Calculated properties

Compound & Symmetry & System & Method & Result & lab value \\
\hline
MgGeAs$_{2}$ (magnesium germanium arsenide) & P$\bar{4}$m2 & - & r2SCAN meta-GGA & atomic volume 24.6 Å³ per atom & - \\
SiC (silicon carbide) & P3m1 & carriers: holes, per-atom: 0.05 & r2SCAN meta-GGA & r2SCAN superconducting transition temperature at a doping of 0.05 holes per atom 0.2 K; anisotropic T$_{c}$ at a doping of 0.05 holes per atom (r2SCAN) 0.3 K; EPC constant λ at a p-type doping level of 0.05 holes/atom (r2SCAN) 0.30; logarithmic average phonon frequency ω$_{log}$ at 0.05 holes per atom in r2SCAN 62.1 meV & SiC (phase not stated): superconducting temperature = 1.5 K (heavily aluminium-doped) \\
Na2ZnSnS4 & Pc & - & r2SCAN+rVV10 & net magnetic moment μ 0.00 μ_B/atom & - \\
Nb$_{4}$As$_{3}$Se & P$\bar{6}$m2 & - & GGA-PBEsol & net magnetic moment μ 0.00 μ_B/atom & - \\
Hg$_{2}$As$_{3}$P (011) surface & Pc & - & r2SCAN meta-GGA & surface formation energy 0.26 J m⁻² & - \\
Bi$_{2}$SnBa$_{2}$ & Immm & - & r2SCAN+rVV10 & ρ 7.16 g/cm^3; formation energy with respect to competing phases 42 meV per atom; cohesive energy (E$_{coh}$) 3.48 eV/atom; total DOS at the Fermi energy 0.45 per eV per atom & - \\
La3Si6N11 & P4bm & - & r2SCAN, at 300 K with vibrations & equilibrium volume at room temperature (r2SCAN + phonons) 12.71 Å³ per atom & volume = 12.59 Å³/atom (293 K, diffraction) \\
WAl$_{6}$Sr$_{4}$O$_{16}$ (211) surface & I$\bar{4}$ & - & r2SCAN meta-GGA & surface formation energy 1.31 J m⁻² & - \\
RuSi$_{2}$ & Cmce & - & DD-r2SCANH with spin-orbit coupling & theoretical bandgap 1.04 eV & - \\
Al$_{5}$Cd$_{3}$Ac$_{2}$ & P$\bar{4}$m2 & - & r2SCAN meta-GGA & ρ 6.47 g/cm^3; formation energy with respect to competing phases -1 meV per atom; cohesive energy (E$_{coh}$) 3.20 eV/atom; total DOS at the Fermi energy 0.26 per eV per atom & - \\
Zn$_{3}$Zr & Pm$\bar{3}$m & spin-orbit: if heavy & anisotropic Eliashberg theory in r2SCAN & superconducting transition temperature from anisotropic Eliashberg theory in r2SCAN, including any correction for spin-orbit coupling 2.3 K & - \\
MgHgO2 & R-3m & carriers: electrons & PBEsol, with the gap widened to HSE06's & ε$_{∞}$ (scissor-corrected to the HSE06 gap) 4.5; ε$_{static}$ (E$_{g}$ widened to the HSE06 value) 8.0 & - \\